As measured, O5Pb2S (C2/m) has a = 13.769, b = 5.698, c = 7.079 Å (X-ray diffraction, on the paper's own axes). As measured, unstrained O5Pb2S (lanarkite, C2/m) has a density of 6.92 g/cm³ (given as specific gravity). With r²SCAN, we obtain for O5Pb2S (C2/m) (-1% biaxial strain in the (001) plane) a lattice constant a of 13.64 Å, a lattice constant b of 5.643 Å, a lattice constant c of 7.085 Å, a density of 7.051 g/cm³, a mean distance to the nearest neighbour of 1.788 Å and a shortest distance from S to its first shell of neighbours of 1.477 Å.
Experiment gives SrSnO3 (orthorhombic, Pnma) a density of 6.56 g/cm³ (powder, X-ray density). Calculations on strontium tin oxide (SrSnO3) (Imma) with PBEsol yield a lattice constant a of 5.718 Å, a lattice constant b of 8.055 Å, a lattice constant c of 5.773 Å, a density of 6.353 g/cm³ and a mean distance to the nearest neighbour of 2.147 Å.
Calculations on Br4CMg4 (I4/mmm) with r²SCAN yield a lattice constant a of 4.760 Å, a lattice constant c of 15.79 Å, a density of 3.980 g/cm³, a mean distance to the nearest neighbour of 2.575 Å, a shortest distance from Br to its first shell of neighbours of 2.874 Å and a longest distance from Br to its first shell of neighbours of 2.902 Å.
With PBEsol, we obtain for Ge2Si3 (R-3m) a lattice constant a of 3.902 Å, a lattice constant c of 47.77 Å, a density of 3.629 g/cm³ and a mean distance to the nearest neighbour of 2.380 Å.